We ran r²SCAN on In₂NiEu (space group Cmcm, orthorhombic) and found that its formation energy is -0.46 eV/atom.
When Cd₂HoSi₂ (space group I4/mmm, tetragonal) is calculated with r²SCAN, the cell volume per atom is 20.4 Å3/atom.
When MgSr₂O₂Cl₂ (space group I4/mmm, tetragonal) is calculated with r²SCAN+rVV10, the net magnetic moment μ is 0.00 μ_B/atom.
We ran r²SCAN on Au₃LaSi (space group I4mm, tetragonal) and found that its shear modulus G is 20 GPa and its E is 56 GPa.
When Ru₂Re₃V (space group P6̄2m, hexagonal) is calculated with r²SCAN, the cell volume per atom is 14.1 Å3/atom.
We ran r²SCAN+rVV10 on Pr2Mo4O15 (space group P-1) and found that its shear modulus G is 21 GPa and its E is 56 GPa.
We ran HSE06 on AlIn₃P₄ (space group Pm, monoclinic) and found that its calculated band gap E_g is 1.95 eV. Experimentally, AlIn3P4 (alloy, P63mc) has a band gap of 2.05 eV (nanostructure, 300 K, cathodoluminescence).
We ran r²SCAN on ReTaTh₂N₆ (space group P2₁/c, monoclinic) and found that its net magnetic moment μ is 0.00 μ_B/atom.
When PdLi₂F₅ (space group P1̄, triclinic) is calculated with r²SCAN, the calculated band gap E_g is 0.49 eV.
We ran PBE on xifengite (Fe₅Si₃) and found that its largest atomic magnetic moment is 1.81 μ_B, its μ_0M is 0.98 T, its absolute value of the spin polarization at E_F is 37 % and its energy advantage of parallel spin alignment over the best alternative arrangement is 6 meV per magnetic atom. In experiments on it, the ordered moment is 1.05 μB (Mn5Si3 type, for Fe, one of two inequivalent Fe sites) and the saturation magnetisation is 0.75 T.
When Na2Mn5Ge2O10 (space group C2) is calculated with r²SCAN+U, the calculated band gap E_g is 1.17 eV.
We ran r²SCAN on Ti₄Au₂HgN₃ (space group R3̄m, rhombohedral) and found that its calculated band gap E_g is 0.00 eV.